Calculations on orthorhombic perovskite OsNaO3 with vdW-DF3-opt2 yield a polycrystalline shear modulus G of 91.8 GPa, an E (polycrystalline average) of 231 GPa, a ν_iso of 0.261, an elastic modulus C11 of 285 GPa, an elastic modulus C12 of 73.2 GPa and an elastic modulus C13 of 148 GPa.

With PET-OMat (a learned potential that was trained on PBE), at its own relaxed structure and not DFT's, we obtain for TiCl4 (titanium tetrachloride) (No. 14) a cell volume per atom of 39 Å³/atom. Measurements on TiCl4 (P21/c) find a volume of 29.62 Å³/atom (150 K, diffraction).

With vdW-DF2, we obtain for wurtzite zinc sulfide (No. 186) a cell volume per atom of 22 Å³/atom. As measured, it has a volume of 19.81 Å³/atom (diffraction).

With SCAN, we obtain for C14 Cr2Ti a compression modulus of 218 GPa. Experiment gives it a bulk modulus of 159 GPa (C14).

With an optimally tuned hybrid with spin-orbit coupling, we obtain for Y3Ga5O12 (Ia-3d) (on the r2SCAN structure) a computed energy band gap of 6.2 eV. In the lab, Y3Ga5O12 (Ia-3d) shows a band gap of 6.6 eV (garnet, 298 K).

Calculations on CoB (Pnma) with revPBE yield a computed energy band gap of 0.0 eV. Experimentally, it has a band gap of 0 eV (a metal, no gap).

With optB88-vdW, we obtain for siderite (FeCO3) (R-3c) (remark: in its own antiferromagnetic order) a magnetic moment of 0.0 Bohr magnetons per atom.

With LAK, we obtain for WCl4 (C2/m) (remark: in its own antiferromagnetic order) a magnetic moment of 0.0 Bohr magnetons per atom.